First-principles data

Compound & Symmetry & System & Method & Remark & Result & experiment \\
\hline
B1 CaO & - & - & HSE & - & atomic volume 13.8 Å³ per atom & volume = 13.92 Å³/atom (298 K, diffraction) \\
jadarite NaLiHSiB$_{3}$O$_{8}$ & - & - & vdW-DF2 & - & single-crystal elastic constant C33 130 GPa; single-crystal elastic constant C44 32.2 GPa; single-crystal elastic constant C66 29.2 GPa & - \\
alpha-NaSbS$_{2}$ & - & - & GGA-PBEsol & - & formation enthalpy -0.69 eV/atom & - \\
trigonal Bi$_{4}$GeTe$_{7}$ & P$\bar{3}$m1 & - & rVV10 & - & atomic volume 35.0 Å³ per atom & - \\
antifluorite Na$_{2}$Se & - & after r2SCAN+rVV10 structural relaxation & DD-RSH-CAM with spin-orbit coupling & - & calculated energy gap 4.17 eV & - \\
cubic Laves phase LaRh$_{2}$ & - & - & optB88-vdW & - & net spin moment 0.00 μB per atom & - \\
cubanite (CuFe2S3) & Pnma & - & vdW-DF3-opt2 & in its own antiferromagnetic order & net spin moment 0.00 μB per atom & - \\
rock-salt SrO & - & - & rev-vdW-DF2 & - & atomic volume 17.1 Å³ per atom & volume = 17.01 Å³/atom (diffraction) \\
monoclinic AsSeI & P2$_{1}$/c & - & optB86b-vdW & it relaxed far from the starting structure & formation enthalpy -0.17 eV/atom & - \\
hcp Zn & P6$_{3}$/mmc & - & AM05 & - & speed of sound for longitudinal waves 4.37 km s⁻¹; transverse acoustic velocity 2.49 km s⁻¹; Debye temp. 329 K & longitudinal speed of sound = 4.21 km/s (298 K), transverse speed of sound = 2.44 km/s (298 K), Debye temperature = 308 K (calorimetric, from low-temperature heat capacity) \\
rock-salt NaBr & - & - & SCAN & - & atomic volume 25.8 Å³ per atom & volume = 26.64 Å³/atom (diffraction) \\
cubic LaB$_{6}$ & Pm$\bar{3}$m & - & r²SCAN & - & formation enthalpy -0.63 eV/atom & formation enthalpy = -400 kJ/mol (cubic hexaboride) \\
orthorhombic SrHfO$_{3}$ & Pnma & - & HSEsol & - & formation enthalpy -3.56 eV/atom & formation enthalpy = -426.26 kcal/mol, or -3.6969 eV/atom (298 K) \\
triclinic K$_{2}$B$_{4}$O$_{7}$ & P$\bar{1}$ & - & HSE & - & calculated energy gap 6.54 eV & - \\
K2CuNbS4 & Fddd & - & r2SCANh & - & formation enthalpy -1.27 eV/atom & - \\
triclinic Na$_{2}$Be$_{4}$(B$_{2}$O$_{5}$)(BO$_{3}$)$_{2}$ & P1 & - & r2SCAN+rVV10 & - & atomic volume 9.4 Å³ per atom & - \\
monoclinic Rb$_{3}$Nb$_{2}$AsSe$_{11}$ & Cc & after r2SCAN+rVV10 structural relaxation & HLE17 & - & calculated smallest direct gap 1.48 eV & - \\
scheelite-type BaMoO$_{4}$ & I4$_{1}$/a & - & PBE+U & - & highest zone-centre mode frequency (LO/TO splitting included) 881 cm-1 & - \\
CrB-type NbB & - & - & BLYP & - & lattice constant a 3.350 Å; b lattice parameter 8.863 Å; c-axis lattice parameter 3.191 Å & a = 3.297, b = 8.722, c = 3.165 Å (on the paper's own axes) \\
L12 LuPt$_{3}$ & Pm$\bar{3}$m & - & r2SCAN+rVV10 & - & atomic volume 16.4 Å³ per atom & volume = 16.33 Å³/atom (diffraction) \\
cubic USi$_{3}$ & Pm$\bar{3}$m & - & r2SCAN+rVV10 & - & U spin moment 1.03 Bohr magnetons & - \\
wurtzite GaN & P6$_{3}$mc & - & MACE-MPA-0 (a learned potential that was trained on PBE), at its own relaxed structure and not DFT's & - & atomic volume 11.7 Å³ per atom & volume = 11.52 Å³/atom (diffraction) \\
cubic Cs$_{2}$KMnF$_{6}$ & - & - & vdW-DF-cx & - & Mn spin moment 3.17 Bohr magnetons & - \\
fcc Ca & Fm-3m & - & optB88-vdW & - & lattice constant a 5.441 Å & a = 5.56 Å (fcc, X-ray diffraction) \\
layered Cs$_{3}$Sb$_{2}$I$_{9}$ & - & - & HSE06+D3 & - & formation enthalpy -1.00 eV/atom & - \\
monoclinic Pr$_{2}$Te$_{4}$O$_{11}$ & C2/c & - & GGA-PBE & - & atomic volume 16.4 Å³ per atom & volume = 14.89 Å³/atom (diffraction) \\
SrBi2Nb2O9 & Cmc21 & - & PBE0 & without LO-TO splitting & highest optical phonon frequency at Γ 906 cm-1 & - \\
monoclinic KEuSiS$_{4}$ & P2$_{1}$ & - & PBE+D3 & - & atomic volume 24.4 Å³ per atom & volume = 24.64 Å³/atom (170 K, diffraction) \\
rhombohedral CsIO$_{3}$ & R3m & - & r2SCAN0 & - & calculated energy gap 5.45 eV & band gap = 4.2 eV (powder) \\
CaAl2Si2O7(OH)2·H2O & Cmcm & - & B3LYP & - & calculated energy gap 7.41 eV & - \\
orthorhombic LiClO$_{4}$ & Pnma & - & r²SCAN & - & formation enthalpy -0.58 eV/atom & formation enthalpy = -381 kJ/mol (298.15 K, evaluated thermochemical table) \\
trigonal Mg$_{3}$Bi$_{2}$ & - & - & r2SCAN+D4 & - & effective isotropic shear modulus μ 18.2 GPa; aggregate Young's modulus 47.8 GPa; polycrystalline Poisson's ratio ν 0.311; single-crystal elastic constant C11 72.3 GPa; single-crystal elastic constant C12 36.1 GPa; single-crystal elastic constant C13 20.7 GPa & shear modulus = 13.4 GPa (resonant ultrasound spectroscopy), Young's modulus = 36 GPa (by resonant ultrasound spectroscopy) \\